compound	space group	system	functional	atomic volume [Å³ per atom]	experiment
Li2PbSiO4	I-42m	-	DFT (r2SCAN)	11	-
AlSiTe3	P-31m	-	r²SCAN+rVV10	29	-
Ca3MgO4	Cmmm	-	DFT (r2SCAN)	13	-
MgGa2Te2S2	R-3m	-	r²SCAN+rVV10	26	-
YPd3S4	Pm-3n	-	DFT (r2SCAN)	19	-
Ag2CdGeTe4	I-4	-	r²SCAN+rVV10	32	-
Y3Ni6Ge2	Im-3m	-	DFT (r2SCAN)	16	-
Hf2GaN	P63/mmc	-	DFT (r2SCAN)	15	-
α-As2Te3	C2/m	-	r²SCAN+rVV10	29	volume = 28.47 Å³/atom (diffraction)
MgVF5	C2/c	-	r²SCAN+U	12	-
Ag5Zn4Al	P4/mmm	-	DFT (r2SCAN)	16	-
BiF3	Pnma	-	DFT (r2SCAN)	14	BiF3 (Fm-3m): volume = 12.10 Å³/atom (295 K, diffraction)
RbTlO2	R-3m	-	DFT (r2SCAN)	17	-
Ca2ZnGa3	Cm	-	DFT (r2SCAN)	21	-
Rb2KMg3H9	P6_3/mmc	-	DFT (r2SCAN)	14	-
Zn2Cr3O8	P6_3mc	-	hybrid DFT (HSE06)	10	-
ordered TiGe0.5Si0.5	P2_1/m	-	DFT (r2SCAN)	15	-
ScGeSe3	Cmc2_1	-	HSE06+D3	23	-
C15 PrOs2	-	-	DFT (r2SCAN)	19	volume = 18.75 Å³/atom (diffraction)
ordered CdTe0.2S0.8	I-4m2	-	r²SCAN+rVV10	27	-
Mg2SnGeN4	Pc	-	DFT (r2SCAN)	13	-
Li6ZnCl8	Fm-3m	-	DFT (r2SCAN)	18	-
YNi2Ga	Pmma	-	DFT (r2SCAN)	16	-
BaYTl2	Fm-3m	non-spin-polarized	DFT (r2SCAN)	33	-
Na8Ti5O14	P-1	-	r²SCAN+U	12	-
Ag2HgGeSe4	I-42m	-	r²SCAN+rVV10	26	-
CaTe	F-43m	-	r²SCAN+rVV10	44	CaTe (Fm-3m): volume = 31.93 Å³/atom (diffraction)
La2O	P4/mmm	-	DFT (r2SCAN)	23	-
RbCuO2	Cmcm	-	r²SCAN+U	19	volume = 19.50 Å³/atom (diffraction)
LiSCN	Pnma	-	r²SCAN+rVV10	15	-
Rb3AuPb4	Pmmn	-	DFT (r2SCAN)	42	-
Co2ZrAl	Fm-3m	-	DFT (r2SCAN)	14	-